First-principles data

| Formula | Symmetry | Case | Method | Remark | Result | measured |
|---|---|---|---|---|---|---|
| ordered Sn0.375Ge0.625 | P-43m, cubic | - | HSE | - | volume 27.3 Å³ per atom | - |
| LaSb2 | P21/c | - | r²SCAN | doubtful: it includes the strain energy of another functional's geometry | formation energy -1.01 eV per atom | LaSb2 (Cmce): formation enthalpy = -276 kJ/mol, or -0.954 eV/atom (300 K, direct-reaction isoperibol calorimetry) |
| ordered Sr0.5Ca0.5Sb2 | P-1, triclinic | +1% (001) biaxial strain | GGA-PBEsol | - | lowest optical phonon at the zone centre (negative if imaginary) 37.94 cm⁻¹ | - |
| BiF6InV | P3, trigonal | - | GGA-PBEsol | - | elastic constant C44 9.73 GPa; largest spin moment on one atom 2.209 μB; Poisson's ratio (Hill average) 0.279; longitudinal speed of sound in a polycrystal 2.258 km/s; transverse speed of sound in a polycrystal 1.250 km/s; elastic Debye temperature 161.8 K | - |
| ordered Mg0.25Cd0.75 | I4/mmm, tetragonal | at the lattice parameters of MgAg3 | HSE | - | density of states within about 0.2 eV of the Fermi level 0.254 states/eV per atom; mean Fermi velocity 13.35 10⁵ m/s | - |
| Br6CdSr2 | P-31m, trigonal | external pressure of 1.5 GPa | HSE06+D3 | - | lattice constant a 7.445 Å; lattice constant c 6.070 Å; density 4.372 g/cm³; mean distance to the nearest neighbour 2.846 Å; mean distance from the Br site to its 3 nearest neighbours 2.941 Å | - |
| Au2CdSiTe4 | I-42m, tetragonal | - | r²SCAN | without LO-TO splitting | highest zone-center phonon 330 cm⁻¹ | - |
| ordered Sr2SnTe0.5Se2.5 | C2/m, monoclinic | - | HSE | - | volume 31.1 Å³ per atom | - |
| Hf2S4SeSnTe | Cm, monoclinic | +2.25% [100]/[010] shear strain | BEEF-vdW | - | calculated band gap 0.00 eV | - |
| scheelite-type CaO4W | - | external pressure of 6 GPa | r²SCAN | - | volume 12.2 Å³ per atom | CaO4W (I41/a) at ambient pressure: volume = 13.03 Å³/atom (diffraction) |
| ordered Mg0.5Zn0.5O | C2/m, monoclinic | - | GGA-PBEsol | - | calculated smallest direct gap 2.331 eV | Mg0.5Zn0.5O (alloy, P63mc): band gap = 4.5 eV (film) |
| wurtzite AlSb | - | +0.75% (0001) biaxial strain | GGA-PBEsol | - | energy relative to the unstrained cell 1.194 meV/atom; mean in-plane stress, positive in tension 0.879 GPa | - |
| cooperite (PtS) | - | -1.5% (100) biaxial strain | GFN1-xTB (tight binding) | - | energy relative to the unstrained cell 4.023 meV/atom; mean in-plane stress, positive in tension -2.391 GPa | - |
| CdP2Sn chalcopyrite | - | - | GGA-PBEsol | - | volume 25.1 Å³ per atom | - |
| CdLiP | R-3m, rhombohedral | - | PET-OMAD-S+D3(BJ) (machine-learned potential) | - | formation energy -0.42 eV per atom | - |
| AgCdCuS4Si | I-4, tetragonal | - | HSE | - | elastic Debye temperature 286.2 K | - |
| FI3Rb2V | Immm, orthorhombic | - | GGA-PBEsol | - | density of states within about 0.2 eV of the Fermi level 0.397 states/eV per atom; spin polarisation near the Fermi level 100 %; largest spin moment on one atom 2.313 μB | - |
| HgOSeY | C2, monoclinic | - | r²SCAN | doubtful; without LO-TO splitting | highest zone-center phonon 534 cm⁻¹ | - |
| MoPt2 | Immm, orthorhombic | [010] axis strained uniaxially by -2% | r²SCAN | - | lowest optical phonon at the zone centre (negative if imaginary) 112.6 cm⁻¹ | - |
| NiSi4Ti | R-3m, rhombohedral | [11-20] axis strained uniaxially by -1.5% | HSE | - | calculated band gap 0.00 eV | - |
| PtRu3 | Pm-3m, cubic | - | r²SCAN | - | volume 13.9 Å³ per atom | - |
| B4NbZr | Pmma, orthorhombic | m/n superlattice, m = 2, n = 2 | PET-OMat-S (machine-learned potential) | - | volume 9.8 Å³ per atom | - |
| ordered Sr0.2Ca0.8S | C2/m, monoclinic | - | r²SCAN | - | volume 24.0 Å³ per atom | - |
| rutile O2Sn | P4_2/mnm, tetragonal | -0.75% (100) biaxial strain | HISS | - | volume 11.7 Å³ per atom | unstrained O2Sn (P42/mnm): volume = 11.91 Å³/atom (diffraction) |